{"compound": "marcasite-type osmium diantimonide", "system": "+1% uniaxial strain along [100]", "method": "r²SCAN", "cell volume per atom [A^3/atom]": 22, "measured": "unstrained OsSb2 (Pnnm): volume 20.95 Å³/atom (diffraction)"}
{"compound": "K5AgS3", "space_group": "P-62m, #189", "system": "-3% biaxial strain in the (0001) plane", "method": "PBEsol", "cell volume per atom [A^3/atom]": 30}
{"compound": "ordered Sc0.75In0.25N", "space_group": "C2/m, #12", "system": "-3% biaxial strain in the (001) plane", "method": "PBE", "cell volume per atom [A^3/atom]": 11}
{"compound": "AgBiAsI", "space_group": "Pm, #6", "system": "at 1.5 GPa", "method": "PBE", "cell volume per atom [A^3/atom]": 28}
{"compound": "magnesium sulphide", "space_group": "R3m, #160", "method": "PET-OMAD-S (machine-learned potential)", "cell volume per atom [A^3/atom]": 23, "measured": "MgS (Fm-3m): volume 17.61 Å³/atom (diffraction)"}
{"compound": "In2Ga5AlP8", "space_group": "P3m1, #156", "system": "+3% uniaxial strain along [1-100]", "method": "PBEsol", "cell volume per atom [A^3/atom]": 22}
{"compound": "NbAg", "space_group": "P4/mmm, #123", "system": "+1.5% biaxial strain in the (001) plane", "method": "PBEsol", "cell volume per atom [A^3/atom]": 17}
{"compound": "Ta3WC4", "space_group": "Pm-3m, #221", "method": "r2SCAN+D3(BJ)+SOC", "cell volume per atom [A^3/atom]": 11}
{"compound": "ordered Ta0.5Nb0.5O2", "space_group": "P21/c, #14", "method": "SevenNet-l3i5 (machine-learned potential)", "cell volume per atom [A^3/atom]": 12}
{"compound": "alpha-zirconium", "system": "+3% biaxial strain in the (10-10) plane", "method": "MACE-MPA-0 (machine-learned potential)", "cell volume per atom [A^3/atom]": 24, "measured": "unstrained Zr (P63/mmc): volume 23.28 Å³/atom (diffraction)"}
{"compound": "PbRuSe4", "space_group": "Cmmm, #65", "method": "PBE", "cell volume per atom [A^3/atom]": 27}
{"compound": "GeSi5", "space_group": "C2/m", "system": "-1% uniaxial strain along [010]", "method": "PET-OMAD-S (machine-learned potential)", "cell volume per atom [A^3/atom]": 20}